AM05 predicts that α-MoSi₂ (space group I4/mmm) (remark: doubtful: it includes the strain energy of another functional's geometry) has a formation energy of -0.65 eV/atom. Measurements on it find a formation enthalpy of -131 kJ/mol (298 K, thermochemical tables).
MS2 predicts that the point defect As_{N} (next to 4 Al) in GaAl₂N₃ (space group P3m1) (1/12 substitution) has a calculated widest gap near the Fermi level of 0.844 eV and a calculated gap between filled and empty levels of 0.844 eV. In experiments on GaAl2N3 (alloy, P63mc), the band gap is 4.87 eV (film, optical transmittance and reflectance).
HSE predicts that the point defect As_{O} (site 4 of 4) in HfZr₂TiO₈ (space group P2) (with 12.5% arsenic) (remark: doubtful) has a net spin moment of the cell of 0.333 μB and a largest spin moment on one atom of 0.103 μB.
GGA-PBE predicts that the point defect Zn_{Al} (site 2 of 2) in InGaAlAs₃ (space group P3m1) (with 25% zinc) (remark: doubtful) has a net spin moment of the cell of 0.305 μB and a largest spin moment on one atom of 0.065 μB.